Simulation summary

compound & lab value & theory & volume [Å³ per atom] \\
\hline
AlB2-type lutetium diboride & volume = 11.26 Å³/atom (diffraction) & DFT (PBE) & 11.2 \\